DFT results

compound	space group	case	functional	remark	result	expt.
ordered NiGe0.25Si0.75	Amm2	-0.75% biaxial strain in the (001) plane	r²SCAN	-	a-axis length 3.183 Å; unit cell dimension b 6.218 Å; unit-cell edge length c 9.418 Å; density ρ 6.977 g cm⁻³; mean distance to the closest neighbouring atom 2.338 Å; distance from nickel to the closest atom in its first coordination shell 2.326 Å	-
ordered Cd0.75Zn0.25Se	Pm	-	CHGNet 0.3.0 (machine-learned potential)	-	mean atomic volume 28.2 Å^3/atom	-
Fe2O3	R-3c	-1.5% biaxial strain in the (0001) plane	WC	-	density of states within about 0.2 eV of the Fermi energy 0.767 states/eV per atom; spin polarization near the Fermi level -99.43 %; maximum atom-resolved spin moment 0.895 μB	unstrained Fe2O3 (hematite, R-3c): ordered moment = 4.9 μB (for Fe, bulk)
Sn3N4	P31c	-	MACE-MPA-0 (machine-learned potential)	-	E_form 0.24 eV atom⁻¹	-
InGaS2	-	sheet, on the lattice of InGaSe2	WC	-	average electron effective mass 0.20 m₀	-
KAuZrS3	Cmcm	-	LAK	doubtful: it includes the strain energy of another functional's geometry	E_form -1.30 eV atom⁻¹	-
RuTa4	I4/mmm	at 3 GPa	GGA-PBE	-	a-axis length 3.219 Å; unit-cell edge length c 16.45 Å; density ρ 16.08 g cm⁻³; mean distance to the closest neighbouring atom 2.788 Å; average distance from the Ta site to its 12 nearest neighbors 2.949 Å	-
InGaO3	R32	-	GGA-PBEsol	-	average electron effective mass 0.18 m₀	-
LaYAl2O6	Pm	-	GGA-PBEsol	doubtful: it includes the strain energy of another functional's geometry	E_form -3.25 eV atom⁻¹	-
CuCo2S4	Fd-3m	at 1.5 GPa	GGA-PBEsol	-	mean atomic volume 14.4 Å^3/atom	CuCo2S4 (Fd-3m) at ambient pressure: volume = 15.14 Å³/atom (diffraction)
Ti2MnFe	P4/mmm	-	LDA	-	density of states within about 0.2 eV of the Fermi energy 0.760 states/eV per atom; average Fermi velocity 3.556 10⁵ m/s; spin polarization near the Fermi level -17.66 %; maximum atom-resolved spin moment 0.424 μB	-
Ti2HfCN2	Immm	-	PET-MAD-S 1.6 (machine-learned potential)	-	relative energy E_rel (reference: Imm2 ordering) 5.944 meV/atom	-
BiMnS3	C2/m	+2.25% biaxial strain in the (010) plane	rev-vdW-DF2	-	average electron effective mass 0.60 m₀	-
LaTiNO2	Pmma	at 10 GPa	MACE-MPA-0 (machine-learned potential)	-	mean atomic volume 11.9 Å^3/atom	-
In4Se3S	P3m1	-	MACE-MPA-0+D3(BJ) (machine-learned potential)	-	C44 10.23 GPa; VRH Poisson's ratio 0.266	-
tetragonal Ruddlesden-Popper Sr3Hf2O7	-	+2.4% uniaxial strain along [110]	GGA-PBE	-	average electron effective mass 0.52 m₀	-
CaSn2Sb2	P-3m1	-	GGA-PBE	-	calculated band gap E_g 0.00 eV	-
AgCu2Bi	F-43m	-	GGA-PBEsol	-	E_form 0.34 eV atom⁻¹	-
ordered Al2P0.5Sb0.5Bi	Pmm2	-	HSE	-	calculated band gap E_g 0.90 eV	-
Ga3NPAs	P3m1	-	LAK	-	calculated band gap E_g 0.00 eV	-
Ru2PtNiSi4	Pm	-	r²SCAN	doubtful: it includes the strain energy of another functional's geometry	E_form -0.65 eV atom⁻¹	-
ordered Hf0.2Zr0.8N	I4/m	-0.5% uniaxial strain along [001]	GGA-PBEsol	-	average transverse strain 0.072 %	-
GeSe	-	2D sheet, on the lattice of GeS	GGA-PBEsol	-	conduction band minimum below the vacuum level 3.56 eV	-
C	-	sheet, -1% biaxial strain in its plane	GGA-PBEsol	-	ΔE vs. the undeformed cell 8.507 meV/atom; mean in-plane 2D stress (positive = tensile) -4.484 N/m	-
WSn3O8	Pmmm	+0.5% biaxial strain in the (100) plane	GGA-PBEsol	-	mean atomic volume 12.3 Å^3/atom	-
ordered Cd0.5Zn0.5S0.5Se0.5	P3m1	-1.2% biaxial strain in the (0001) plane	PBE+D3(BJ)	-	ΔE vs. the undeformed cell 2.330 meV/atom; ⟨σ_∥⟩ (tension positive) -1.304 GPa	-
B7N6Sb	I-4m2	-	SevenNet-l3i5 (machine-learned potential)	without LO-TO splitting	maximum zone-center phonon frequency (no LO-TO splitting) 1116 cm⁻¹	-
Ga4P3N	Amm2	-	MACE-MPA-0 (machine-learned potential)	without LO-TO splitting	maximum zone-center phonon frequency (no LO-TO splitting) 415 cm⁻¹	-
SnPbSi	P3m1	-	PET-MAD-S 1.6 (machine-learned potential)	doubtful: it relaxed to a cell whose proportions differ from the given one's by over 8%; without LO-TO splitting	maximum zone-center phonon frequency (no LO-TO splitting) 434 cm⁻¹	-
RuRh	Pm-3m	-	GGA-PBEsol	-	density of states within about 0.2 eV of the Fermi energy 2.063 states/eV per atom; average Fermi velocity 2.962 10⁵ m/s; spin polarization near the Fermi level -10.82 %; maximum atom-resolved spin moment 0.288 μB; E − E(CuPt-type) 505.9 meV/atom	-
ZrWC2	R-3m	-	MACE-MPA-0 (machine-learned potential)	without LO-TO splitting	maximum zone-center phonon frequency (no LO-TO splitting) 630 cm⁻¹	-
ZnO	P42/mnm	-	r²SCAN	-	lowest q = 0 optical phonon frequency ν_opt (minus sign if imaginary) 66.38 cm⁻¹	-